DFT results

formula	symmetry	case	method	remark	result	expt.
B1 indium nitride	-	-	rev-vdW-DF2	-	B0 167 GPa	bulk modulus = 170 GPa
cubic perovskite barium zirconate	-	+2.4% [001] uniaxial strain, lateral dimensions fixed	GGA-PBEsol	-	average nearest-neighbour interatomic distance 2.279 Å; minimum first-shell distance around Zr 2.095 Å; distance from Zr to its farthest first-shell neighbor 2.146 Å	-
AuGaS2	P3m1	-	PBE+D3(BJ)	without LO-TO splitting	highest Γ-point phonon frequency 306 cm^-1	-
GeYSbS4	I-4m2	-	RPBE	-	formation energy -0.78 eV atom⁻¹	-
Sn3Ge3N8	P-6	+1% biaxial strain in the (0001) plane	PET-MAD-S 1.6 (machine-learned potential)	-	average volume per atom 14.6 A^3/atom	-
PdNi6Cu2Sn3	P-3m1	P = 3 GPa	GGA-PBE	-	average DOS within approximately ±0.4 eV of the Fermi level 0.583 states/eV per atom	-
ordered Sc2Se1.5Te1.5	P2/m	-	rev-vdW-DF2	doubtful	electron effective mass 0.47 m_e	-
SnWO5	Pm	-2.4% uniaxial strain along [001]	GGA-PBE	doubtful	electron effective mass 0.60 m_e	-
Mg3SeTe2	Imm2	+3% uniaxial strain along [100]	HSE06+D3(BJ)	-	computed min. direct gap 3.132 eV	-
TiZr2O6	Immm	P = 2.5 GPa	LDA	-	average volume per atom 10.0 A^3/atom	-
B2NSb	Cmm2	-	PBE+D3(BJ)	-	formation energy 0.64 eV atom⁻¹	-
LaCuS2	P2_1/c	P = 4 GPa	GGA-PBEsol	-	distance from S to its farthest first-shell neighbor 2.462 Å; relative change in volume ΔV/V0 -4.645 %	-
ordered Ta0.25Nb0.75As0.5P0.5	Pmm2	+2.4% [001] uniaxial strain, lateral dimensions fixed	r²SCAN	-	average DOS within approximately ±0.2 eV of the Fermi level 0.159 states/eV per atom; E_strain 7.104 meV per atom; applied uniaxial stress (σ > 0 for tension) 5.872 GPa	-
MoSbF	P-6m2	-	LDA	doubtful: it includes the strain energy of another functional's geometry	formation energy -0.49 eV atom⁻¹	-
Ge2P2Te	-	two-dimensional structure, both in-plane lattice constants changed by -2.4%	GGA-PBEsol	-	softest optical mode frequency at q = 0 (negative if unstable) 11.93 cm^-1	-
TlRbH2	P4/mmm	-	r²SCAN	-	direction-averaged hole mass mh (harmonic mean) 0.436 m_e; VRH shear modulus G 10.10 GPa; Young's modulus E in the Hill approximation 26.17 GPa; single-crystal elastic constant C11 55.38 GPa; single-crystal elastic constant C12 4.98 GPa	-